DFT results

At the DFT (r2SCAN) level, CaTi₂SnO₆ (No. 38) shows a highest phonon frequency of 903 cm-1, a highest longitudinal phonon frequency at gamma of 891 cm-1, a mean phonon frequency of 347 cm-1, a Debye temperature of the mean phonon frequency of 666 K, a widest phonon gap of 18 cm-1 and a zero point energy of 64.6 meV/atom.
At the DFT (r2SCAN) level, Al₅P₃S₃ (No. 25) shows a rms displacement at 298 K (S, a) of 0.107 Å, a rms displacement at 298 K (S, b) of 0.094 Å and a rms displacement at 298 K (S, c) of 0.096 Å.
At the DFT (r2SCAN) level, Zr₂Pt₂GaSb (No. 122) shows a strongest infrared line of 195 cm-1, a strongest infrared line's intensity of 301 km/mol, a total infrared intensity of 983 km/mol and a highest polar longitudinal frequency of 239 cm-1.
According to r2SCAN+U, BaSr₇MnTi₇O₂₄ (No. 160) (at a temperature of 300 K) has a median free path (heat carriers) of 2.3 nm, a median speed (heat carriers) of 3.4 km/s and a median lifetime (heat carriers) of 0.71 ps.
According to DFT (r2SCAN), CuMg(SeO₄)₂ (No. 14) (at a temperature of 600 K) has a lattice thermal conductivity of 2.2 W/(m K), an isotopically pure lattice thermal conductivity of 2.2 W/(m K), a lattice thermal conductivity in 100 nm grains of 1.9 W/(m K), a lattice thermal diffusivity of 0.76 mm²/s, an isochoric heat capacity of 2.96 MJ/(m³ K) and a heat capacity weighted anharmonic linewidth percent of frequency of 4.9.
According to hybrid DFT (HSE06), La₂O₂Se (lanthanum oxyselenide) (No. 139) has an electronic permittivity of 5.30, a refractive index of 2.30, a birefringence of 0.137, a reflectance below the gap of 0.155 and an electronic polarisability of 14.5 Å³ per formula unit.
According to r2SCAN + spin-orbit coupling, BiSe2 (C2/m) (remark: The undoped crystal's own electrons and holes change the coefficient by 10 μV/K or more up to 10¹⁹ per cm³ at 600 K and up to 10²⁰ at 900 K, and the second set's often at heavier doping and lower temperature too. Those values, of which some even have their sign reversed, hang on the gap, and on giving electrons and holes the same relaxation time. r2SCAN usually makes a gap too narrow. HSE06 gives these bands a gap of 0.45 eV) has a undoped carriers of each sign (300 K) of 3e+16 per cm³, a undoped carriers of each sign (600 K) of 2e+18 per cm³ and a undoped carriers of each sign (900 K) of 1.2e+19 per cm³.
Experimentally, CaCN2 (R-3m) has a volume of 14.54 Å³/atom (diffraction). At the DFT (r2SCAN) level, CaCN₂ (calcium cyanamide) (No. 166) shows a volume of 14.5 Å³/atom.